DFT results

| Formula | Space group | Functional | Result | experiment |
|---|---|---|---|---|
| BaGa2GeSe6 | P1 | DFT (PBEsol) | theoretical density 5.23 g/cm3 | BaGa2GeSe6 (trigonal, R3): density = 5.201 g/cm³ (calculated from lattice parameters, X-ray) |
| cubic Eu2N7Si4 | No. 216 | DFT (PBE) | magnetic moment 1.00 Bohr magnetons per atom | - |
| orthorhombic AcMnO3 | No. 74 | r2SCAN+U | E_form -3.02 eV atom⁻¹ | - |
| monoclinic BGaS3 | No. 9 | HSEsol | E_form -0.58 eV atom⁻¹ | - |
| monoclinic B8Ba3O16Sr | No. 13 | r2SCAN+rVV10 | rigidity modulus 32 GPa; modulus of elasticity in tension 84 GPa | - |
| Si2H5Cl3 | P1 | r2SCAN+D4 | volume per atom 18.7 Å3/atom | - |
| orthorhombic Ag2BaSnTe4 | No. 23 | DFT (r2SCAN) | volume per atom 34.9 Å3/atom | - |
| tetragonal N2SrZn2 | No. 141 | r2SCANh | calculated VBM–CBM gap 2.55 eV | N2SrZn2 (P-3m1): band gap = 1.6 eV (powder) |
| orthorhombic BaCo2O4 | No. 40 | r2SCAN+U | largest local moment 2.71 μB; saturation magnetization 0.00 T; magnetic energy difference ΔE = E_other − E_FM (lowest-energy other order) -272.9 meV per magnetic atom | - |
| tetragonal AsBrCl4Cs2 | No. 107 | a fit to the RPA's screening (on r2SCAN's bands) | screening parameter 1.20 Å⁻¹ | - |
| cubic CdCl3Tl | No. 221 | r2SCAN+rVV10 | incompressibility 41 GPa | - |
| W2BeB2 | Immm | DFT (r2SCAN) | E_form -0.33 eV atom⁻¹ | - |
| Rb2NaFeCl6 | Fm-3m | r2SCAN+rVV10 | theoretical density 2.98 g/cm3; formation energy ΔE_cp relative to the most competing phases -18 meV/atom; cohesive energy 3.43 eV atom⁻¹ | - |
| rhombohedral RhTi8 | No. 148 | DFT (PBE) | volume per atom 16.7 Å3/atom | - |
| LaY6Pd3 | P63mc | DFT (PBE) | magnetic moment 0.16 Bohr magnetons per atom | - |
| triclinic B4HfIr4Ta | No. 1 | DFT (r2SCAN) | incompressibility 294 GPa | - |